YZr4N4 (C2/m), (101) surface by r²SCAN => workfunction 2.75 eV
orthorhombic IrZrP (#62) by r²SCAN => heat of formation -1.26 eV/atom
spinel Sc₂MgTe₄ by r2SCAN+rVV10 => heat of formation -1.32 eV/atom
orthorhombic AlMn₆Ge (#65) by r²SCAN => mass per unit volume 6.81 g/cc, decomposition energy ΔEd (compound minus competing phases) -6 meV atom⁻¹, E_coh per atom 3.53 eV/atom, density of states at the Fermi level 0.45 per eV per atom
stannite-type GaZn₂CuSe₄ by r²SCAN => ε∞ (r2SCAN) 7.49
alpha-magnesium sesquicarbide, Nᵢ by the study of a defect in HSE06 (with r2SCAN's lattice and size correction) => depth of the defect donor level from the conduction band edge (HSE06 hybrid functional) 1.62 eV, acceptor transition level of the defect above the valence band maximum (HSE06) 1.54 eV, min(ET − EV, EC − ET) for the deepest defect level in HSE06 0.89 eV
(041) orthorhombic AlNbHf₂ surface (#63) by r²SCAN => workfunction 3.88 eV
orthorhombic CdMg₂S₃ (#43) by r²SCAN => rigidity modulus 20 GPa, Young's modulus 53 GPa
Ni3B (Pnma), (201) surface, no spin by DFT-LDA => workfunction 5.39 eV
tetragonal Cu₈Ag₁₆SbP₇S₃₂ (#82) by r2SCANh => heat of formation -0.32 eV/atom
ZnHf4N3 (P63/mmc) by r²SCAN => mean atomic volume 13.5 A^3/atom
hexagonal Zr₄GaN₃ (#194) by HSE => calculated band gap Eg 0.00 eV
(110) Heusler GaTiNi₂ surface (#225) by the study of adsorption in HSE06 (starting from r2SCAN's structures) => HSE06-calculated hydrogen adsorption energy ΔE_H -0.97 eV, HSE06-calculated nitrogen adsorption energy ΔE_N -1.94 eV, E_ads(H) − E_ads(N) (HSE06) 0.96 eV
cubic Bi₄Au₃La₃ (#220) by r²SCAN => mass per unit volume 10.90 g/cc, decomposition energy ΔEd (compound minus competing phases) -71 meV atom⁻¹, E_coh per atom 4.05 eV/atom
cubic InCu₆O₈ (#225) by r²SCAN => rigidity modulus 41 GPa, Young's modulus 114 GPa
monoclinic InSn₁₆B₇F₅₆ (#8) by r2SCAN+rVV10 => net magnetic moment μ 0.00 Bohr magnetons per atom
tetragonal copper bismuthate (#130), neutral V(O), O-rich chemical potentials by r²SCAN => ΔEf 3.27 eV
monoclinic Ga₃CuHf₃ (#12) by r2SCAN+rVV10 => rigidity modulus 79 GPa, Young's modulus 200 GPa
tetragonal ordered In₀.₅Al₀.₅Bi (#122) by GGA-PBEsol => heat of formation 0.08 eV/atom
hexagonal Sn₃Pt₂ (#194) by r2SCAN+rVV10 => mean atomic volume 21.3 A^3/atom; vs observed: volume = 21.08 Å³/atom (diffraction)
orthorhombic Y₂CN₃Br (#65) by r2SCAN+rVV10 => mean atomic volume 15.9 A^3/atom
tetragonal Al₈Zn₁₆Cu₇LiS₃₂ (#121) by B3LYP => calculated band gap Eg 3.17 eV
monoclinic ZnAuLaP₂ (#8) by r²SCAN => mass per unit volume 7.42 g/cc, decomposition energy ΔEd (compound minus competing phases) 36 meV atom⁻¹, E_coh per atom 3.97 eV/atom, density of states at the Fermi level 0.02 per eV per atom
monoclinic Sc₅SiTe₅ (#12) by r²SCAN => elongation of the crystal's equilibrium form 1.15, equilibrium crystal shape (ECS) flatness 1.152, Wulff area fraction of the main facet family 39 %, Wulff-averaged surface energy 0.46 J/m2, formation energy of a 5 nm nanoparticle -1.191 eV/atom, Wulff crystal sphericity 0.82